Calculated properties

Compound & Space group & System & Method & Remark & Result & expt. \\
\hline
WZ GaAs & - & - & GFN1-xTB (tight binding) & - & average volume per atom 24.1 Å³/atom & GaAs (F-43m): volume = 22.59 Å³/atom (diffraction) \\
NaScSTe & R3m & - & PBEsol & without LO-TO splitting & highest optical phonon frequency at Γ 295 cm-1 & - \\
BiSbSTe$_{2}$ & R3m & - & PBE+D3(BJ) & - & K$_{0}$ 40 GPa & - \\
(11-20)-oriented SrZrO$_{2}$ surface & R3m & 5.5 Å thin film & LDA & - & ionization potential 2.16 eV & - \\
(0001)-oriented hcp Tc surface & - & 8.8 Å thin film & PW91 & doubtful: it includes the strain energy of another functional's geometry & surface energy σ 2.16 J m-2 & - \\
1T-TaS2 & P-3m1 & sheet, 2 layers & PBE & - & density of states within about 0.2 eV of the Fermi energy 0.486 states/eV per atom & - \\
(110)-oriented MgZnHF$_{3}$ surface & Cmcm & 13.5 Å thin film & PBE & - & conduction band minimum below the vacuum level 2.20 eV & - \\
CsLiTeO$_{4}$ & I-4 & Ta substitutional on Te (TaTe), 1 out of 4 & PBEsol & doubtful & net μ$_{spin}$ per cell 0.000 Bohr magnetons; maximum local spin moment 0.000 Bohr magnetons & - \\
MgAg$_{2}$Al & Fm-3m & - & PBE+D3(BJ) & - & density of states within about 0.2 eV of the Fermi energy 0.214 states/eV per atom; Fermi velocity averaged over the Fermi surface 13.01 10⁵ m/s & - \\
Li2HfF6 & P-31m & - & PBEsol & - & a-axis lattice constant 4.952 Å; c 4.605 Å; theoretical density 5.201 g/cm^3; nearest-neighbor distance averaged over all atoms 2.003 Å; min. internuclear distance 2.000 Å & a = 4.969, c = 4.637 Å (Li2ZrF6 type) \\
ZrSn$_{2}$PtSe$_{8}$ & P2/m & - & PBE+D3(BJ) & - & lowest q = 0 optical phonon frequency ν$_{opt}$ (minus sign if imaginary) -91.27 cm-1 & - \\
Co$_{3}$Si & P6$_{3}$/mmc & - & LDA & - & net magnetization 0.00 μ_B/atom & - \\
AlGaP$_{2}$ & Cm & - & PBEsol & doubtful & m$_{e}$* 0.24 m0 & - \\
(100)-oriented PtNiSi surface & I-4m2 & 7.8 Å thin film & PBEsol & - & density of states within about 0.2 eV of the Fermi energy 0.516 states/eV per atom & - \\
GaAl$_{5}$ & C2/m & - & PBE & doubtful: it includes the strain energy of another functional's geometry & formation energy per atom 0.01 eV per atom & - \\
hexagonal Gd2O3 & P-3m1 & (0001) surface, 17.5 Å film & HSE06+D3(BJ) & - & calculated electronic band gap 5.25 eV & bulk Gd2O3 (Ia-3): band gap = 5.6 eV \\
(11-20)-oriented MgZn$_{4}$Te$_{5}$ surface & R3m & 6.5 Å thin film & PBEsol & - & ionization potential 5.29 eV & - \\
SnSi4C5 & R3m & - & PBE0+D3(BJ) & - & calculated maximum bandgap in the neighbourhood of the Fermi energy 2.557 eV; calculated highest occupied to lowest unoccupied eigenvalue gap 2.557 eV & - \\
(110)-oriented chalcopyrite CuInSe$_{2}$ surface & I-42d & 4.1 Å thin film & MS2 & - & ionization potential 5.35 eV & CuInSe2 (I-42d): ionisation energy = 5.65 eV (single crystal, (011) face, photoelectron spectroscopy) \\
Cu2Al3 & P-3m1 & (10-10) surface, 7.2 Å film & PBEsol & doubtful: it includes the strain energy of another functional's geometry & surface energy σ 1.63 J m-2 & - \\
(001)-oriented MnP-type NiSi surface & Pnma & 5.5 Å thin film & PBE & - & E$_{vac}$ − E$_{F}$ 4.11 eV & NiSi (Pnma): work function = 4.84 eV \\
Pb$_{2}$Si$_{3}$Ge$_{5}$ & I-4m2 & P substitutional on Ge (PGe) (site 1 of 3), doped with 20% phosphorus & PBEsol & - & a-axis lattice constant 4.122 Å; c 28.88 Å; avg. dopant–NN distance (4 neighbors) 2.512 Å; change in average atomic volume -1.453 % & - \\
(110)-oriented chalcopyrite CdGeAs$_{2}$ surface & - & 8.4 Å thin film & r2SCAN & - & ionization potential 5.18 eV & - \\
fcc In & - & - & PBE & - & ν (Hill average) 0.423; polycrystalline longitudinal elastic wave velocity v$_{l}$ 2.453 km/s; polycrystalline shear wave velocity 0.897 km/s; Debye temperature Θ$_{D}$ from the average sound velocity 100.3 K & In (A6 (tetragonal), I4/mmm): transverse speed of sound = 710 m/s; In (phase not stated): Debye temperature = 108 K (mostly from low-temperature calorimetry); In (tetragonal, I4/mmm): Poisson's ratio = 0.45, longitudinal speed of sound = 2460 m/s, or 2.46 km/s (293 K) \\
gamma-Mg$_{2}$SiO$_{4}$ & - & neutral vacancy on the Si sublattice (VSi), 28 atoms/cell & r2SCAN & - & calculated maximum bandgap in the neighbourhood of the Fermi energy 3.339 eV; calculated highest occupied to lowest unoccupied eigenvalue gap 3.339 eV & undoped Mg2SiO4 (forsterite, olivine, Pnma): band gap = 8.8 eV (approximate) \\
(110)-oriented rock-salt ScS surface & - & 9.1 Å thin film & MACE-MPA-0 (machine-learned potential) & - & surface energy σ 0.87 J m-2 & - \\
(10-10)-oriented TiMoN$_{2}$ surface & P-3m1 & 9.9 Å thin film & PBE & - & surface energy σ 1.85 J m-2 & - \\
(100)-oriented AlB$_{2}$N$_{2}$P surface & Imm2 & 5.3 Å thin film & r2SCAN & - & conduction band minimum below the vacuum level 3.90 eV & - \\
Pt$_{3}$Pd$_{3}$GeSi$_{2}$ & P31m & neutral vacancy on the Si sublattice (VSi), 27 atoms/cell & optB88-vdW & - & density of states within about 0.4 eV of the Fermi energy 0.356 states/eV per atom & - \\
(0001)-oriented InCu$_{3}$O$_{2}$ surface & R-3m & 13.1 Å thin film & PBE & - & nearest-neighbor distance averaged over all atoms 1.958 Å; slab thickness between the outermost nuclei 10.66 Å; min. internuclear distance 1.839 Å & - \\
PdAuSn$_{8}$ & C222 & - & PBEsol & without LO-TO splitting & highest optical phonon frequency at Γ 160 cm-1 & - \\
In$_{2}$Ga$_{2}$As$_{3}$Sb & R3m & neutral vacancy on the In sublattice (VIn) (site 1 of 2), 32 atoms/cell & PBE & doubtful & density of states within about 0.4 eV of the Fermi energy 0.281 states/eV per atom & - \\